Within r²SCAN+rVV10, BaPbSi₂O₆ (space group Cmcm) is found to have a formation energy of -2.9 eV/atom.

Li₃Ir₂Al₄ (space group P3̄m1) was studied in r2SCAN meta-GGA, where its specific surface energy of the easiest face in its most favourable termination equals 0.58 J/m^2 and its work function of the most stable termination of the lowest-energy surface equals 2.92 eV.

ZrCuSiAs (space group P4/nmm) was studied in r2SCAN meta-GGA, where its formation energy equals -0.7 eV/atom.

TbBiCl6 (space group Amm2) was studied in r²SCAN+rVV10, where its theoretical density equals 4.96 g/cm³ and its energy relative to competing phases equals 2 meV per atom.

TbAgGa2 (space group Pnma) was studied in r²SCAN+rVV10, where its formation energy equals -0.6 eV/atom.

VCr₂C₂ (space group Cmcm) was studied in r2SCAN meta-GGA, where its highest magnetic moment on any atom equals 1.84 Bohr magnetons, its μ0M equals 0.00 T, its magnitude of the spin polarisation of the Fermi-level density of states equals 0.00 % and its E(lowest non-FM order) − E(FM) equals -121 meV per magnetic atom.

A dilute Br solute in Hf3ZrC2 (space group R-3m) was studied in r2SCAN meta-GGA, where its C-site substitutional solution enthalpy of Br equals 1.23 eV, its heat of solution of bromine on the carbon sublattice at the solubility limit equals 3.73 eV and its volume change per Br atom substituting for C equals 11.4 Å³.

Within r2SCAN meta-GGA, dicalcium magnesium disilicate (space group P4̄2₁m) is found to have an elongation of the equilibrium crystal shape of 1, a Wulff shape flatness of 1.42, a relative area of the most exposed facet family in the Wulff construction of 45 %, a Wulff-averaged surface energy of 1.136 J/m^2, a formation energy at a particle size of 5 nm of -3.105 eV/atom and an ECS sphericity of 0.94.

Within r2SCAN meta-GGA, Sc₂MgC (space group R3̄m) (spin-unpolarized) is found to have a calculated VBM–CBM gap of 0.0 eV.

Ba₂YGaTe₅ (space group Cmc2₁) (start: r²SCAN) was studied in G0W0 from r²SCAN, where its minimum over k of Ec(k) − Ev(k) in r2SCAN-based G0W0 equals 1.48 eV and its energy of the minimum direct gap above Eg in r²SCAN-based G₀W₀ equals 0.00 eV. In experiments on it, the band gap is 1.08 eV (powder, diffuse reflectance).

Within r2SCAN meta-GGA, Y2FeGe4 (space group P21) is found to have a calculated VBM–CBM gap of 0.0 eV.

Ti₃GaN (space group Cmcm) was studied in r2SCAN meta-GGA, where its theoretical density equals 5.57 g/cm³, its energy relative to competing phases equals -63 meV per atom, its atomisation energy per atom equals 5.50 eV/atom and its DOS at the Fermi level equals 0.57 per eV per atom.

A Si substitutional on P (SiP) in ordered Ga₀.₇₅Al₀.₂₅P (space group I4̄2m) was studied in r²SCAN, against HSE06's band edges, where its deepest defect level measured from the nearest band edge equals 0.30 eV and its dopant acceptor level above the VBM equals 0.30 eV.

Within r2SCAN meta-GGA, In₂SnS₄ (space group C2/m) is found to have a K0 of 54 GPa.

Within r²SCAN+rVV10, the La₅RuPb₂(201) surface (space group Pbam) is found to have a work function φ of 3.2 eV.

Within HSE06 hybrid DFT, ZnCoF₆ (space group R3̄) is found to have a volume per atom of 13 A^3/atom.